{"formula": "Ga2AlN3", "sg": "P6_3mc, hexagonal", "case": "-2% biaxial strain in the (10-10) plane", "experiment": "Ga2AlN3 (alloy, P63mc): band gap = 4.09 eV (film, photoluminescence peak)", "xc": "HSE06@PBE", "calculated band gap [eV]": 4.0}
{"formula": "ordered Si0.5Ge0.5", "sg": "Pm, monoclinic", "case": "+1.6% uniaxial strain along [010]", "xc": "SevenNet-0 (machine-learned potential)", "volume [Å³ per atom]": 22}
{"formula": "ordered LuIn0.5Ga0.5O3", "sg": "P-6m2, hexagonal", "xc": "MACE-MPA-0+D3(BJ) (machine-learned potential)", "elastic constant C44 [GPa]": 84.49, "Poisson's ratio (Hill average)": 0.322, "longitudinal speed of sound in a polycrystal [km/s]": 5.556, "transverse speed of sound in a polycrystal [km/s]": 2.849, "elastic Debye temperature [K]": 405.7}
{"formula": "GaAl2P3", "sg": "P3m1, trigonal", "xc": "DFT (PBE)", "remark": "without LO-TO splitting", "top optical phonon [cm⁻¹]": 433}